{"compound": "WIrPt", "space_group": "#62", "method": "DFT-r2SCAN", "calculated bandgap [eV]": 0.00}
{"compound": "La2SeS2", "space_group": "#164", "method": "DFT-HSE06", "calculated bandgap [eV]": 2.97}
{"compound": "ytterbium vanadate (YbVO4)", "space_group": "#125", "method": "DFT-r2SCAN", "calculated bandgap [eV]": 0.50, "experiment": "YbVO4 (I41/amd): band gap = 3.79 eV (optical absorption)"}
{"compound": "Au2MnAl", "space_group": "Pmma", "method": "DFT-r2SCAN", "calculated bandgap [eV]": 0.00}
{"compound": "tetrasodium orthosilicate (Na4SiO4)", "space_group": "#137", "method": "DFT-HSE06", "calculated bandgap [eV]": 5.15}
{"compound": "LuAgAu2O4", "space_group": "#2", "method": "DFT-HSE06", "calculated bandgap [eV]": 1.93}
{"compound": "NiAuSnBi", "space_group": "P3m1", "method": "DFT-r2SCAN", "calculated bandgap [eV]": 0.00}
{"compound": "LiHgAsO4", "space_group": "#82", "method": "DFT-HSE06", "calculated bandgap [eV]": 3.35}
{"compound": "KVMoCl6", "space_group": "#143", "method": "DFT-HSE06", "calculated bandgap [eV]": 2.56}
{"compound": "beta-trilithium nitride", "space_group": "#194", "system": "start: r²SCAN", "method": "GW (G₀W₀@r2SCAN)", "calculated bandgap [eV]": 2.79, "experiment": "Li3N (P6/mmm): band gap = 2.2 eV (300 K)"}
{"compound": "AsCl2F", "space_group": "#11", "method": "r2SCAN+D4", "calculated bandgap [eV]": 4.26}
{"compound": "BaBe2Si2O7", "space_group": "#5", "method": "DFT-r2SCAN", "calculated bandgap [eV]": 6.52}
{"compound": "double perovskite Ca2ZnWO6", "method": "DFT-HSE06", "calculated bandgap [eV]": 4.70}
{"compound": "K3YCl6", "space_group": "#225", "method": "r2SCAN0", "calculated bandgap [eV]": 7.03}
{"compound": "Ca2ThI6", "space_group": "P3m1", "method": "DFT-HSE06", "calculated bandgap [eV]": 0.00}
{"compound": "CuPdTeSe3", "space_group": "Pc", "method": "DFT-r2SCAN", "calculated bandgap [eV]": 0.00}
{"compound": "LiHS", "space_group": "Ama2", "method": "DFT-PBE", "calculated bandgap [eV]": 3.44}
{"compound": "CsAuO2", "space_group": "#51", "method": "r2SCANh", "calculated bandgap [eV]": 2.84}
{"compound": "Li2LuYO4", "space_group": "P21", "method": "DFT-HSE06", "calculated bandgap [eV]": 5.71}
{"compound": "BaGa2Te4", "space_group": "#125", "method": "DFT-HSE06", "calculated bandgap [eV]": 1.15}
{"compound": "Ca2CdAs2", "space_group": "#36", "method": "DFT-HSE06", "calculated bandgap [eV]": 1.63, "experiment": "band gap = 1.0 eV (UV/vis absorption)"}
{"compound": "Pm6O8(O2)", "space_group": "C2/m", "method": "DFT-HSE06", "remark": "4f levels left out", "calculated bandgap [eV]": 4.95}
{"compound": "Rb2HgPdCl6", "space_group": "#139", "method": "r2SCAN+rVV10", "calculated bandgap [eV]": 0.89}
{"compound": "PbSc2O4", "space_group": "#63", "method": "DFT-HSE06", "calculated bandgap [eV]": 3.55}